Computed values

When GaAl2As3 [P3m1] (on the lattice of GaAl2P3) is calculated with SevenNet-0 (machine-learned potential), the GH is 24.14 GPa, the VRH-averaged elastic modulus E is 67.23 GPa, the c11 is 141.6 GPa, the c12 is 88.13 GPa, the c13 is 83.17 GPa and the c33 is 148.4 GPa.

When NiAgIn4 [No. 97] (under biaxial strain of -0.5% in the (001) plane) is calculated with DFT (PBE), the average volume per atom is 21 Å3/atom.

When ordered ZnSe0.5Te0.5 [No. 160] is calculated with SCAN, the average volume per atom is 25 Å3/atom.

We ran WC on HgMnSSe [P3m1] (on the lattice of HgZnSSe) (remark: doubtful) and found that its density of states within about 0.2 eV of the Fermi energy is 0.036 states/eV per atom and its spin polarization P close to the Fermi level is 32.44 %.

When NiCuZn2 [No. 47] (under biaxial strain of +2.4% in the (010) plane) is calculated with DFT (PBE) (remark: without LO-TO splitting), the highest phonon wavenumber at q = 0 (without LO–TO splitting) is 227 cm^-1.

Experiment gives AlN (P63mc) an electronic permittivity of 4.6. When wurtzite aluminium nitride [No. 186] is calculated with DFT (PBE), the frequency of the lowest Γ-point optical mode (negative values denote imaginary frequencies) is 235.8 cm^-1 and the orientationally averaged electronic relative permittivity εr,∞ is 4.562.

We ran DFT (PBEsol) on Si2AlMo2N5 [No. 160] and found that its density of states within about 0.2 eV of the Fermi energy is 0.208 states/eV per atom.

When Sn2GaTaO6 [No. 123] is calculated with SevenNet-l3i5 (machine-learned potential) (remark: without LO-TO splitting), the highest phonon wavenumber at q = 0 (without LO–TO splitting) is 728 cm^-1.

When Cu2CoMnO4 [I-4m2] (+1% biaxial strain in the (001) plane) is calculated with LDA+U, the largest atomic spin magnetic moment is 3.958 Bohr magnetons.

We ran PET-MAD-S 1.6 (machine-learned potential) on BaNi2PAs [No. 107] (under biaxial strain of -0.5% in the (001) plane) and found that its energy relative to the unstrained structure is 0.335 meV/atom and its average in-plane stress (tensile positive) is -0.552 GPa.

We ran DFT (PBE) on In4Ga3P2As5 [R3m] (-2.4% biaxial strain in the (0001) plane) and found that its energy relative to the unstrained structure is 11.83 meV/atom and its average in-plane stress (tensile positive) is -3.062 GPa.

When Y2ScInN4 [P2/m] is calculated with DFT-LDA, the average volume per atom is 13 Å3/atom.

We ran RPBE on AgPb4Se4S4 [No. 160] and found that its average volume per atom is 32 Å3/atom.

When InGaAlAs3 [No. 25] (under uniaxial strain of +1.5% in the [001] direction) is calculated with DFT (PBEsol), the calculated Eg^dir is 0.398 eV.

When Ge7Si5 [No. 8] ([001], [010] shear strain component = +1.5%) is calculated with Tersoff (force field), the energy relative to the unstrained structure is 0.826 meV/atom and the shear stress is 0.818 GPa.

When GeFe2O4 (Fd-3m) is measured, the ordered moment is 3 μB (for Fe, give or take 0.1, in a non-coplanar order with six propagation vectors, by neutron diffraction, on a single crystal). When spinel GeFe2O4 (at a pressure of 12 GPa) is calculated with DFT (PBEsol), the density of states within about 0.4 eV of the Fermi energy is 0.433 states/eV per atom, the spin polarization P close to the Fermi level is -98.86 % and the largest atomic spin magnetic moment is 3.678 Bohr magnetons.

When VFe2Co [P4/mmm] (-1.5% uniaxial strain along [100]) is calculated with rev-vdW-DF2 (remark: doubtful), the net magnetic moment μ is 1.1 Bohr magnetons per atom.

We ran DFT (PBEsol) on δ′-dititanium nitride [No. 141] (under biaxial strain of -3% in the (001) plane) and found that its strain component in the direction normal to (001) is 1.730 %.

We ran r²SCAN+rVV10 on HfVN2 [P4/mmm] (no spin) and found that its density of states within about 0.4 eV of the Fermi energy is 0.711 states/eV per atom.

In experiments on TiO2 (P42/mnm), the volume is 10.41 Å³/atom (diffraction). We ran SevenNet-l3i5 (machine-learned potential) on titanium(IV) oxide [No. 62] and found that its average volume per atom is 17 Å3/atom.

We ran DFT (PBE) on ordered NbAs0.5P0.5 [No. 44] (+1% (001) biaxial strain, out-of-plane dimension fixed) and found that its energy relative to the unstrained structure is 4.259 meV/atom and its average in-plane stress (tensile positive) is 4.227 GPa.

When ordered In0.5Al0.5Sb [No. 115] (at a pressure of 2 GPa) is calculated with HSE06@PBE, the calculated Eg is 1.3 eV.

We ran PET-OMAD-S (machine-learned potential) on MoZrN2 [No. 187] and found that its average volume per atom is 11 Å3/atom.

When ordered In0.5Ga0.5N [No. 156] is calculated with BLYP, the frequency of the lowest Γ-point optical mode (negative values denote imaginary frequencies) is 107.1 cm^-1.